DFT results

lanthanum silver cadmium phosphide LaAgCdP₂ (space group P3m1); optB88-vdW; hole mass (harmonic mean over directions): 0.195 m_e
magnesium zinc telluride Mg₃Zn₄Te₇ (space group R3m); TASK; hole mass (harmonic mean over directions): 0.418 m_e
RuCoAl (space group Cmcm); r2SCAN+rVV10; formation energy: -0.2 eV/atom
Ga5PSb4 (space group Imm2); GGA-PBEsol; bulk modulus: 56 GPa
ordered Mg₀.₇₅Hg₀.₂₅Te (space group R3m); GGA-PBEsol; formation energy: -0.7 eV/atom
CaBiSbTiO₆ (space group R3); rev-vdW-DF2+U; mean electron effective mass: 1.38 m_e
potassium magnesium titanium telluride K₂MgTiTe₄ (space group I4̄2m); r²SCAN; volume: 34 Å³/atom
cadmium mercury zinc selenide CdHg₂Zn₂Se₅ (space group R3m), ε_biax = +3.6% in the (0001) plane, all other strains zero; r²SCAN; lowest optical phonon at the zone centre (negative if imaginary): 19.75 cm⁻¹
MgHgC₄N₄S₄ (space group I4̄), lattice fixed to that of CdHgC₄N₄S₄; OFR2; calculated smallest direct gap: 2.628 eV
calcium cobalt oxide CaCo₂O₆ (space group P3̄1m), ε_[112̄0] = +0.75%, uniaxial; HSE (remark: doubtful: the cells may be in different spin or electronic states, so their differences needn't come from the stated change); calculated band gap: 0.0 eV
Mg₂GeO₄ (space group Fd3̄m), pressure: 3 GPa; rigid-ion Morse (force field); volume: 10 Å³/atom; vs measured: Mg2GeO4 (Fd-3m) at ambient pressure: volume = 10.01 Å³/atom (diffraction)
barium indium tin hydride BaInSnH (space group P3m1); HSE; calculated band gap: 0.8 eV